crystal  space group  system  experiment  method  volume per atom [Å³ per atom]
yttrium scandium indium nitride YSc2InN4  Cmmm  (001) in-plane biaxial strain of -0.5%  -  DFT (r2SCAN)  12.5
Bi2VSbO8  I-4  -  -  DFT (r2SCAN)  13.2
AlSb3S2Se4  Cm  -  -  PET-MAD-S 1.6 (machine-learned potential)  37.7
Zn5Se3STe  Cm  (001) in-plane biaxial strain of -1%  -  DFT (PBEsol)  22.5
AlBP2  R3m  -  -  PET-OMAD-S (machine-learned potential)  15.8
MgHfZnGa intermetallic  Pmmm  -  -  DFT (PBEsol)  17.1
LaNi3Zn2 intermetallic  Cmmm  -  -  DFT (PBEsol)  14.9
copper silver mercury iodide CuAgHgI4  I-4  -  -  DFT (PBEsol)  33.8
ScCu4Cd intermetallic  F-43m  (110) in-plane biaxial strain of -2.4%  -  DFT (r2SCAN)  13.8
cesium rubidium iron oxide CsRb3Fe2O4  Amm2  -  -  SevenNet-l3i5 (machine-learned potential)  25.4
zirconium molybdenum telluride ZrMo2Te6  P-31m  -  -  optB88-vdW  27.5
Ga4SiGeTe2  I-4  -  -  PET-OMat-S (machine-learned potential)  27.2
BiNbO4  I41/a  -  BiNbO4 (P-1): volume = 13.55 Å³/atom (diffraction)  SevenNet-0 (machine-learned potential)  13.8
MgZn4SeTe4  Imm2  uniaxial [001] strain of -2.4%  -  DFT (PBEsol)  27.6
InBN2  P-4m2  -1.5% uniaxial strain along [001]  -  mBEEF  9.9
NICl  P-1  -  -  r2SCAN+D3(BJ)  31.6
KTe (dipotassium ditelluride)  Pbam  -  KTe (P63/mmc): volume = 42.70 Å³/atom (diffraction)  r2SCAN+D3(BJ)  34.7
MgCuZn intermetallic  Imma  -  -  MACE-MPA-0 (machine-learned potential)  15.4
Cu3Sc3SiSe8  P-4  (001) in-plane biaxial strain of -1.2%  -  PET-OMAD-S (machine-learned potential)  23.7
IrAl4 intermetallic  R-3m  -  -  DFT (PBEsol)  15.3
MoSi2-type Au2Al  I4/mmm  +0.8% uniaxial strain along [110]  -  PET-OMat-S (machine-learned potential)  16.8
CrRu2Sn  R-3m  -  -  hybrid DFT (HSE06)  14.7
gallium aluminum nitride GaAl3N4  C2/m  -  -  DFT (PBEsol)  8.6
HfAgZn2  F-43m  -  -  DFT (r2SCAN)  16.5